r2SCAN gives a two-dimensional (2D) nanosheet of PbSnF$_{8}$ a CBM depth below vacuum of 7.93 eV. PBEsol predicts that YSeH (P$\bar{6}$m2, #187) (+2.4% uniaxial strain along [11-20]) has a strain energy of 4.202 meV/atom and a longitudinal stress in uniaxial tension (+) or compression (−) of 3.742 GPa. mBJ predicts that LuAlTa2O8 (P2) has a m$_{e}$* of 2.22 m₀. PBE gives AgNaCl$_{2}$ (P4/mmm, #123) a formation energy from the elements of -1.14 eV per atom. PBE predicts that Ga$_{7}$P$_{4}$Sb$_{3}$ (Cm, #8) has a formation energy from the elements of -0.25 eV per atom. PW91 gives FeTa$_{3}$S$_{6}$ (P6$_{3}$22, #182) (spins ferromagnetic) (remark: doubtful: it includes the strain energy of another functional's geometry) a formation energy from the elements of -1.03 eV per atom. r2SCAN predicts that Sn$_{2}$SO$_{5}$ (C2/m, #12) (remark: doubtful: the result may have an error that comes from the set-up or the analysis) has a mean first-shell distance ⟨R⟩ for the Sn site of 2.392 Å. PBE predicts that PbNa$_{2}$NP (P4/mmm, #123) has a softest optical mode frequency at q = 0 (negative if unstable) of -108.6 1/cm. SevenNet-l3i5 (machine-learned potential) predicts that Ga$_{2}$PAs (Pm, #6) (+2.4% biaxial strain in the (010) plane, other dimensions held) has a strain energy of 11.88 meV/atom and an average in-plane stress (tensile positive) of 3.422 GPa. PBEsol gives HfC (P6$_{3}$/mmc, #194) an average DOS within approximately ±0.2 eV of the Fermi level of 0.230 states/eV per atom. PBE predicts that GeCO4 (C2) has a mean atomic volume of 14.5 Å³/atom. PBEsol predicts that SD-Li$_{2}$PNO$_{2}$ (+2% biaxial strain in the (010) plane) has a lattice constant a of 9.212 Å, a lattice parameter b of 5.342 Å, a lattice constant c of 4.796 Å, a ρ of 2.557 g/cc, a mean nearest-neighbour (NN) spacing of 1.705 Å and a shortest center-to-vertex distance in the P coordination polyhedron of 1.561 Å. In the lab, Li2PNO2 (Cmc21) shows a = 9.069, b = 5.4, c = 4.686 Å (powder X-ray diffraction, on the paper's own axes). PBE predicts that Sc$_{4}$Y$_{3}$N$_{7}$ (Cm, #8) (-1% biaxial strain in the (001) plane) has a strain energy of 3.557 meV/atom and an average in-plane stress (tensile positive) of -4.196 GPa. MS2 gives PbSi$_{4}$C$_{5}$ (I$\bar{4}$, #82) a m$_{e}$* of 0.33 m₀. AM05 predicts that Pb$_{5}$Li$_{2}$ (P4/mbm, #127) has a mean atomic volume of 26.7 Å³/atom. PBEsol predicts that AlGaN$_{2}$ (P3m1, #156) (-1% biaxial strain in the (0001) plane) has a lattice strain perpendicular to the (0001) planes of 0.502 %.